Computed values

Task: estimate the r²SCAN result for KGdSnO4 (P-421m).
Answer: volume per atom 14.9 Å^3/atom

Q: What does HSEsol give for Ag$_{15}$Cd$_8$CuGe$_8$Se$_{32}$ (P1)?
A: The heat of formation is -0.37 eV/atom.

Q: What does NEVPT2 give for wurtzite-stannite Cu$_2$HgS$_4$Si?
A: The ligand-field excitation energy to the ⁴T_1(F) state of cobalt(II) is 0.74 eV and the Co²⁺ ⁴T_1(P) band position is 2.33 eV.

Task: estimate the r²SCAN+rVV10 result for EuIn16Ga18GeAs36 (Pm).
Answer: calculated bandgap energy 0.00 eV

Q: What does r²SCAN give for zinc tin phosphide (ZnSnP$_2$) (P$\bar{4}$m2)?
A: The mass per unit volume is 4.52 g/cm³, the decomposition energy ΔE$_d$ (compound minus competing phases) is -24 meV/atom and the E$_{coh}$ is 3.15 eV/atom.
Experiment gives ZnSnP2 (chalcopyrite, I-42d) a density of 4.527 g/cm³ (X-ray).

Q: What does r²SCAN+rVV10 give for the (1$\bar{2}$0) surface plane of BrFeN$_{70}$W$_4$ (P1) (remark: perhaps lowered by a distortion)?
A: The E$_{surf}$ is 0.37 J/m².

Task: estimate the r²SCAN result for the ($\bar{1}$11) surface plane of AlI$_6$La (P$\bar{1}$).
Answer: E$_{surf}$ 0.06 J/m²

Q: What does r²SCAN give for As$_3$LiSi$_8$ (P2$_1$/m)?
A: The B$_0$ is 51 GPa.

Q: What does r²SCAN+U give for nickel tantalate (NiTa$_2$O$_6$) (P4$_2$/mnm)?
A: The calculated lowest direct bandgap is 3.46 eV and the calculated energy gap including spin-orbit interaction is 3.37 eV.

Q: What does r²SCAN give for LiCdInI3Br (Pnma)?
A: The heat of formation is -0.92 eV/atom.

Task: estimate the r²SCAN+rVV10 result for InGa3N4 (Cm).
Answer: calculated bandgap energy 1.38 eV
When InGa3N4 (alloy, P63mc) is measured, the band gap is 2.55 eV (film, 105 nm, 295 K, optical transmission).

Task: estimate the r²SCAN result for Al$_2$O$_5$Si (C2/m).
Answer: magnetic moment 0.00 μB per atom